Calculated properties

Crystal; Space group; Case; measured; Functional; Remark; Result
(001)-oriented TiTa₅W₆ surface; #71; 20.3 Å film; -; hybrid DFT (HSE06); -; calculated band gap 0.00 eV
TiTaCo₂Ni₄; #25; -; -; EAM (force field); -; volume 12.2 Å³ per atom
MgSiO₃ perovskite; -; sodium replacing magnesium (Na_Mg), 1 in 8; -; r2SCAN+rVV10; -; "net spin moment of the cell 1 μB; largest spin moment on one atom 0.107 μB"
(010)-oriented Mg₂GeO₄ surface; #55; 4.5 Å film; -; DFT-LDA; -; electron affinity 3.01 eV
RuPdZnGa; F-43m; (110) surface, 4.2 Å film; -; r2SCAN+rVV10; -; density of states within about 0.2 eV of the Fermi level 0.798 states/eV per atom
SrCuGaN; #129; -; -; DFT (PBEsol); doubtful; density of states within about 0.2 eV of the Fermi level 0.272 states/eV per atom
Sc₂Ga₈Al; #123; neutral aluminum on the gallium site (Al_Ga) (site 3 of 3), 44-atom cell; -; MGGAC; -; density of states within about 0.4 eV of the Fermi level 0.326 states/eV per atom
(110)-oriented RbKAuAs surface; #40; 4.9 Å film; -; hybrid DFT (HSE06); -; ionization energy 2.48 eV
(010)-oriented Bi₂InS₄I surface; #12; 3.9 Å film; -; hybrid DFT (HSE06); -; electron affinity 3.94 eV
Zr4SnSe10; C2/m; sheet, 2 layers; -; r2SCAN+D3(BJ); -; calculated smallest direct gap 0.924 eV
V2GeO6; C2/m; (100) surface, 13.8 Å film; -; DFT (PBEsol); -; surface energy 0.49 J/m²
(11-20)-oriented InAl₄As₄Sb surface; #160; 4.1 Å film; -; hybrid DFT (HSE06); -; calculated band gap 2.43 eV
(110)-oriented K₅AuI₄ surface; #139; 13.9 Å film; -; hybrid DFT (HSE06); -; surface energy 0.09 J/m²
LiSr₂CuO₄; #123; sodium replacing lithium (Na_Li), 1 in 4; -; hybrid DFT (HSE06); -; "calculated widest gap near the Fermi level 1.805 eV; calculated gap between filled and empty levels 1.805 eV"
double perovskite Ba₂YOsO₆; -; -; ordered moment = 1.65 μB (cubic ordered double perovskite, for Os, 3.5 K, magnetic neutron powder diffraction); DFT (PBEsol); "not the ground state; doubtful: differences from other cells or methods may come from unequal k-meshes, smearings or other settings"; largest spin moment on one atom 1.139 μB
La₃PSe₂; #164; neutral nitrogen interstitial (Nᵢ), 24-atom cell; -; revTPSS; -; density of states within about 0.4 eV of the Fermi level 0.326 states/eV per atom
(11-20)-oriented Ca₂RhAl surface; #160; 8.4 Å film; -; DFT (PBEsol); -; surface energy 0.87 J/m²
(11-20)-oriented ScIn₂N₃ surface; #156; 3.5 Å film; -; AM05; -; ionization energy 4.28 eV
Hf3MoRu2; -; (110) film, about 11 Å thick, with Co for the outermost Ru; -; DFT (PBEsol); -; density of states within about 0.2 eV of the Fermi level 0.964 states/eV per atom
BaSrMg₄Ti₄O₁₄; #8; -; -; optPBE-vdW; doubtful: it includes the strain energy of another functional's geometry; energy of mixing from SrMg2Ti2O7 and BaMg2Ti2O7 in the Cm structure 1.053 meV/atom
CaMg₂Cu₂; #2; -; -; DFT-LDA; -; volume 20.4 Å³ per atom
CsMgAgS₂; #67; neutral magnesium vacancy (V_Mg), 30-atom cell, from the pure elements; -; hybrid DFT (HSE06); doubtful: it includes the strain energy of another functional's geometry; formation energy 6.06 eV
Y₃Zn₄Al₇; #2; neutral zinc vacancy (V_Zn) (9-fold site), 28-atom cell, from the pure elements; -; PET-OMat-S (machine-learned potential); -; formation energy 1.10 eV
(110)-oriented B2 ScAg surface; #221; 12.0 Å film; -; DFT (r2SCAN); -; density of states within about 0.2 eV of the Fermi level 0.826 states/eV per atom
(10-10)-oriented BaPt₃ surface; #166; 3.9 Å film; -; DFT (PBEsol); -; work function 3.24 eV
Mg₃Cd₂ZnSe₆; #156; neutral magnesium vacancy (V_Mg) (site 1 of 3), 48-atom cell; -; DFT (r2SCAN); -; "mean outward shift of the defect site's first shell of neighbours 0.000 Å; largest shift of a host atom 0.076 Å"
NaMg₂AlSeS₃; #8; -; -; hybrid DFT (HSE06); -; volume 23.5 Å³ per atom
ZrTeHI; #160; -; -; DFT-LDA; without LO-TO splitting; highest zone-center phonon 994 cm⁻¹
(10-10)-oriented Fe₃Al₂Ge surface; #194; 4.2 Å film; -; DFT (PBEsol); -; surface energy 2.26 J/m²
Cs₂TlMnCl₆; #225; -; -; HSE12s; -; magnetic moment 0.40 μB per atom
CrSbS3; Pnma; -; -; mBEEF; -; magnetic moment 0.60 μB per atom
MgCdZnSe3; P3m1; (11-20) surface, 8.3 Å film; -; DFT (r2SCAN); -; surface energy 0.40 J/m²